Simulation summary

ordered ZnSe0.4Te0.6 in R3m was studied in PBEsol, where its a-axis lattice constant equals 4.177 angstrom, its c lattice constant equals 51.02 angstrom, its ρ equals 5.606 g/cm^3, its mean distance to the closest neighbouring atom equals 2.525 angstrom, its min. Te–1NN distance equals 2.590 angstrom and its distance from tellurium to the furthest atom in its first coordination sphere equals 2.627 angstrom.

Within PBEsol, AgInAsCl in I2_12_12_1 is found to have an a-axis lattice constant of 6.124 angstrom, a unit-cell parameter b of 6.552 angstrom, a c lattice constant of 10.83 angstrom, a ρ of 5.092 g/cm^3, a mean distance to the closest neighbouring atom of 2.562 angstrom and a min. Cl–1NN distance of 2.679 angstrom.

Within PBE+D3(BJ), W4S7Se in Pm (+0.5% uniaxial strain along [010]) is found to have an a-axis lattice constant of 5.479 angstrom, a unit-cell parameter b of 3.184 angstrom, a c lattice constant of 12.22 angstrom, a ρ of 8.092 g/cm^3, a mean distance to the closest neighbouring atom of 2.416 angstrom and a min. Se–1NN distance of 2.528 angstrom.

TaMoCuAl5 in P4/mmm (-2% (001) biaxial strain) was studied in r2SCAN, where its a-axis lattice constant equals 3.710 angstrom, its c lattice constant equals 8.435 angstrom, its ρ equals 6.797 g/cm^3, its mean distance to the closest neighbouring atom equals 2.624 angstrom, its min. Ta–1NN distance equals 2.624 angstrom and its distance from tantalum to the furthest atom in its first coordination sphere equals 2.901 angstrom.

Co2GeSi in P21 (+2.4% uniaxial strain along [001]) was studied in PBEsol, where its a-axis lattice constant equals 4.448 angstrom, its unit-cell parameter b equals 4.445 angstrom, its c lattice constant equals 9.173 angstrom, its ρ equals 8.005 g/cm^3, its mean distance to the closest neighbouring atom equals 2.318 angstrom and its min. Si–1NN distance equals 2.302 angstrom.

HfPtS4 in P2/m was studied in PBE+D3(BJ), where its a-axis lattice constant equals 5.636 angstrom, its unit-cell parameter b equals 3.594 angstrom, its c lattice constant equals 5.882 angstrom, its ρ equals 7.000 g/cm^3, its mean distance to the closest neighbouring atom equals 2.445 angstrom and its conventional unit-cell parameter β equals 92.21 °.

Within r2SCAN, Cd4Zn2SSe5 in P3m1 (-0.5% (0001) biaxial strain) is found to have an a-axis lattice constant of 4.164 angstrom, a c lattice constant of 20.83 angstrom, a ρ of 5.349 g/cm^3, a mean distance to the closest neighbouring atom of 2.526 angstrom, a min. Zn–1NN distance of 2.448 angstrom and a distance from zinc to the furthest atom in its first coordination sphere of 2.517 angstrom.

Experiment gives unstrained BaMnSb2 (D023, I4/mmm) a = 4.53, c = 24.34 Å. BaMnSb2 in I4/mmm (uniaxially strained by -0.75% along [001]) was studied in PBEsol, where its a-axis lattice constant equals 4.396 angstrom, its c lattice constant equals 23.73 angstrom, its ρ equals 6.310 g/cm^3, its mean distance to the closest neighbouring atom equals 2.998 angstrom, its min. Sb–1NN distance equals 2.683 angstrom and its distance from antimony to the furthest atom in its first coordination sphere equals 3.109 angstrom.

In experiments on PdSn (oP8, Pnma), a = 6.13 Å (on the paper's own axes). Within r2SCAN, PdSn in Pnma (+1% (100) biaxial strain) is found to have an a-axis lattice constant of 6.078 angstrom, a unit-cell parameter b of 3.957 angstrom, a c lattice constant of 6.540 angstrom, a ρ of 9.506 g/cm^3, a mean distance to the closest neighbouring atom of 2.669 angstrom and a min. Pd–1NN distance of 2.669 angstrom.

Within r2SCAN, Pb2TiTaO6 in Fm-3m (at 4 GPa) is found to have an a-axis lattice constant of 7.956 angstrom, a ρ of 9.748 g/cm^3, a mean distance to the closest neighbouring atom of 2.151 angstrom and a ⟨d_NN⟩ (Ta site, 6-fold coordination) of 1.994 angstrom.

Within PBEsol, RuPdNi2Si4 in Pm (+1.5% uniaxial strain along [010]) is found to have an a-axis lattice constant of 5.488 angstrom, a unit-cell parameter b of 3.119 angstrom, a c lattice constant of 6.057 angstrom, a ρ of 7.002 g/cm^3, a mean distance to the closest neighbouring atom of 2.333 angstrom and a min. Ni–1NN distance of 2.322 angstrom.

Ni2SiGe in Pmc21 (-1.5% uniaxial strain along [010]) was studied in PBE, where its a-axis lattice constant equals 3.476 angstrom, its unit-cell parameter b equals 5.642 angstrom, its c lattice constant equals 5.259 angstrom, its ρ equals 7.023 g/cm^3, its mean distance to the closest neighbouring atom equals 2.315 angstrom and its min. Ge–1NN distance equals 2.342 angstrom.

When BaTi2O5 (C2) is measured, a = 16.909, b = 3.937, c = 9.419 Å (single crystal, on the paper's own axes) and the density is 5.2 g/cm³ (monoclinic, single crystal). Within PBEsol, BaTi2O5 in C2 is found to have an a-axis lattice constant of 16.84 angstrom, a unit-cell parameter b of 3.910 angstrom, a c lattice constant of 9.422 angstrom, a ρ of 5.160 g/cm^3, a mean distance to the closest neighbouring atom of 1.948 angstrom and a conventional unit-cell parameter β of 103.0 °.

When TaS2 (P63/mmc) is measured, a = 3.315, c = 12.06 Å (powder XRD) and the density is 6.86 g/cm³ (hexagonal). Within PBE+D3(BJ), 2H-TaS2 in P6_3/mmc is found to have an a-axis lattice constant of 3.300 angstrom, a c lattice constant of 11.73 angstrom, a ρ of 7.357 g/cm^3, a mean distance to the closest neighbouring atom of 2.467 angstrom and a shortest distance between tantalum and a neighbouring atom of 2.467 angstrom.

SiGe in R-3m was studied in PBE, where its a-axis lattice constant equals 3.960 angstrom, its c lattice constant equals 19.42 angstrom, its ρ equals 3.805 g/cm^3 and its mean distance to the closest neighbouring atom equals 2.415 angstrom.

MoReS2Se2 in Pm (+1.2% (001) biaxial strain) was studied in PBE+D3(BJ), where its a-axis lattice constant equals 5.686 angstrom, its unit-cell parameter b equals 3.184 angstrom, its c lattice constant equals 12.47 angstrom, its ρ equals 7.419 g/cm^3, its mean distance to the closest neighbouring atom equals 2.438 angstrom and its min. Se–1NN distance equals 2.494 angstrom.

K3Fe2O4 in Fdd2 was studied in PBE+U, where its a-axis lattice constant equals 6.120 angstrom, its unit-cell parameter b equals 11.60 angstrom and its c lattice constant equals 17.04 angstrom.

NbVZn6 in P4/mmm (+3% (001) biaxial strain) was studied in PBE, where its a-axis lattice constant equals 4.000 angstrom, its c lattice constant equals 7.504 angstrom, its ρ equals 7.414 g/cm^3, its mean distance to the closest neighbouring atom equals 2.723 angstrom, its min. V–1NN distance equals 2.703 angstrom and its distance from vanadium to the furthest atom in its first coordination sphere equals 2.829 angstrom.

Within PBEsol, WMo in Pmmm is found to have an a-axis lattice constant of 3.142 angstrom, a unit-cell parameter b of 4.447 angstrom, a c lattice constant of 8.897 angstrom, a ρ of 14.95 g/cm^3, a mean distance to the closest neighbouring atom of 2.722 angstrom and a min. W–1NN distance of 2.722 angstrom.

BiSbTe3 in R3m was studied in PBE+D3(BJ), where its a-axis lattice constant equals 4.322 angstrom, its c lattice constant equals 29.98 angstrom, its ρ equals 7.331 g/cm^3 and its mean distance to the closest neighbouring atom equals 3.058 angstrom.

Sc4MnGa3 in I4/mcm was studied in PBE, where its a-axis lattice constant equals 10.73 angstrom and its c lattice constant equals 5.266 angstrom.

As measured, BiOCl (P4/nmm) has a = 3.885, c = 7.349 Å (293 K, diffraction) and a density of 7.72 g/cm³ (bismoclite). Within PBE+D3(BJ), matlockite-type BiOCl is found to have an a-axis lattice constant of 3.902 angstrom, a c lattice constant of 7.350 angstrom, a ρ of 7.730 g/cm^3, a mean distance to the closest neighbouring atom of 2.572 angstrom, a min. O–1NN distance of 2.328 angstrom and a distance from oxygen to the furthest atom in its first coordination sphere of 2.328 angstrom.

A freestanding sheet of Hf2ZrTaSe8 (in-plane uniaxial ε = -1%, ⊥ shortest lattice translation) was studied in PBEsol, where its a-axis lattice constant equals 3.642 angstrom, its unit-cell parameter b equals 12.49 angstrom, its mean distance to the closest neighbouring atom equals 2.619 angstrom, its thickness excluding van der Waals radii equals 3.248 angstrom, its min. Ta–1NN distance equals 2.583 angstrom and its distance from tantalum to the furthest atom in its first coordination sphere equals 2.601 angstrom.

Within PBEsol, AgCuSnSe3 in Cm (+1.5% uniaxial strain along [100]) is found to have an a-axis lattice constant of 13.81 angstrom, a unit-cell parameter b of 4.133 angstrom, a c lattice constant of 5.805 angstrom, a ρ of 5.852 g/cm^3, a mean distance to the closest neighbouring atom of 2.453 angstrom and a min. Cu–1NN distance of 2.376 angstrom.